Calculated properties

Sr₃Ga₃Ge₂TaO₁₄ (P321, trigonal) by HSE06 → theoretical smallest valence-to-conduction band separation at the same k-point 5.45 eV, theoretical band gap including spin-orbit coupling 5.37 eV, theoretical direct gap E_g,dir with spin-orbit coupling included 5.44 eV
N₂H₈S₅ (P2₁/c, monoclinic) by HSE06 → theoretical smallest valence-to-conduction band separation at the same k-point 3.17 eV, theoretical band gap including spin-orbit coupling 3.16 eV
SrLaCuSe3 (Cmcm) by HSE06 → theoretical smallest valence-to-conduction band separation at the same k-point 2.29 eV, theoretical band gap including spin-orbit coupling 1.94 eV
PaNaKF₆ (P3̄, trigonal) by r2SCAN → theoretical smallest valence-to-conduction band separation at the same k-point 1.13 eV, theoretical band gap including spin-orbit coupling 0.96 eV
TmYb₂B₂O₆ (C2/m, monoclinic) by HSE06 (remark: 4f levels left out) → theoretical smallest valence-to-conduction band separation at the same k-point 1.20 eV
MnCaO₂ (Pmmn, orthorhombic) by r2SCAN+U → theoretical smallest valence-to-conduction band separation at the same k-point 3.07 eV
orthorhombic silicon diphosphide (Pbam, orthorhombic) by GW (G₀W₀@r2SCAN) → theoretical smallest valence-to-conduction band separation at the same k-point 2.10 eV, Z_VBM 0.76, Z_CBM 0.78 [experimental value: optical gap = 1.89 eV (300 K, optical absorption)]
NpPdSrO₆ (P3̄1c, trigonal) by HSE06 → theoretical smallest valence-to-conduction band separation at the same k-point 2.97 eV
Zn5TeSe4 (I-4m2) by HSE06 → theoretical smallest valence-to-conduction band separation at the same k-point 2.07 eV, theoretical band gap including spin-orbit coupling 1.83 eV, theoretical direct gap E_g,dir with spin-orbit coupling included 1.83 eV
ULa₃Tl₃S₈ (R3̄m, rhombohedral) by HSE06 → theoretical smallest valence-to-conduction band separation at the same k-point 2.57 eV
CaAsSe₃ (P2₁/c, monoclinic) by HSE06 → theoretical smallest valence-to-conduction band separation at the same k-point 2.47 eV, theoretical band gap including spin-orbit coupling 2.27 eV
potassium monogermanide (KGe) (I4₁/acd, tetragonal) by r2SCAN → theoretical smallest valence-to-conduction band separation at the same k-point 1.56 eV
Rh₂LaO₆ (P3̄1m, trigonal) by HSE06 → theoretical smallest valence-to-conduction band separation at the same k-point 0.60 eV
C19H20O (Cmc21) by HSE06 → theoretical smallest valence-to-conduction band separation at the same k-point 4.38 eV, theoretical band gap including spin-orbit coupling 4.38 eV
Bi₂LaO₄Br (P4/mmm, tetragonal) by HSE06 → theoretical smallest valence-to-conduction band separation at the same k-point 2.87 eV, theoretical band gap including spin-orbit coupling 1.86 eV, theoretical direct gap E_g,dir with spin-orbit coupling included 2.67 eV
C₃H₃N₇O₃ (P1̄, triclinic) by r2SCAN+rVV10 → theoretical smallest valence-to-conduction band separation at the same k-point 3.30 eV
VSc₃O₇ (C222₁, orthorhombic) by HSE06 → theoretical smallest valence-to-conduction band separation at the same k-point 3.02 eV, theoretical band gap including spin-orbit coupling 2.90 eV
SrRbBO₃ (P6₃/mmc, hexagonal) by HSE06 → theoretical smallest valence-to-conduction band separation at the same k-point 4.84 eV, theoretical band gap including spin-orbit coupling 4.84 eV
Hf3O3N2 (Cm) by GW (G₀W₀@r2SCAN) → theoretical smallest valence-to-conduction band separation at the same k-point 5.02 eV, Z_VBM 0.78, Z_CBM 0.82, theoretical band gap including spin-orbit coupling 4.77 eV, theoretical direct gap E_g,dir with spin-orbit coupling included 4.98 eV
C30H28N6NiO4S2 (P-1) by HSE06 → theoretical smallest valence-to-conduction band separation at the same k-point 2.88 eV, theoretical band gap including spin-orbit coupling 2.86 eV
Pu₂CuLiO₈ (Cmmm, orthorhombic) by HSE06 → theoretical smallest valence-to-conduction band separation at the same k-point 0.47 eV
NpTi2O6 (C2/m) by r2SCAN+U → theoretical smallest valence-to-conduction band separation at the same k-point 1.91 eV, theoretical band gap including spin-orbit coupling 1.86 eV
YbRb₅O₄ (Pmmn, orthorhombic) by r2SCAN → theoretical smallest valence-to-conduction band separation at the same k-point 1.00 eV, theoretical band gap including spin-orbit coupling 0.74 eV
barium cobalt arsenate (BaCo₂(AsO₄)₂) (P1̄, triclinic) by r2SCAN+U → theoretical smallest valence-to-conduction band separation at the same k-point 3.20 eV
RbLi2CuSe2 (I4/mmm) by r2SCAN+rVV10 → theoretical smallest valence-to-conduction band separation at the same k-point 3.00 eV
UPb₂Na₂S₆ (C2/m, monoclinic) by HSE06 → theoretical smallest valence-to-conduction band separation at the same k-point 1.89 eV, theoretical band gap including spin-orbit coupling 1.64 eV, theoretical direct gap E_g,dir with spin-orbit coupling included 1.64 eV
K2BC3N3 (Fdd2) by HSE06 → theoretical smallest valence-to-conduction band separation at the same k-point 3.44 eV, theoretical band gap including spin-orbit coupling 3.44 eV
BiPbS₂F (P4/nmm, tetragonal) by HSE06 → theoretical smallest valence-to-conduction band separation at the same k-point 1.47 eV, theoretical band gap including spin-orbit coupling 0.81 eV, theoretical direct gap E_g,dir with spin-orbit coupling included 0.81 eV
TaVRu2Sb2 (Pm) by HSE06 → theoretical smallest valence-to-conduction band separation at the same k-point 1.34 eV, theoretical band gap including spin-orbit coupling 1.13 eV, theoretical direct gap E_g,dir with spin-orbit coupling included 1.21 eV
CrMoF6 (R-3) by r2SCAN+U → theoretical smallest valence-to-conduction band separation at the same k-point 3.82 eV
HfIn₃Y₃Se₈ (R3̄m, rhombohedral) by HSE06 → theoretical smallest valence-to-conduction band separation at the same k-point 0.63 eV, theoretical band gap including spin-orbit coupling 0.60 eV, theoretical direct gap E_g,dir with spin-orbit coupling included 0.60 eV
YAgF4 (I41/amd) by HSE06 → theoretical smallest valence-to-conduction band separation at the same k-point 4.67 eV, theoretical band gap including spin-orbit coupling 4.58 eV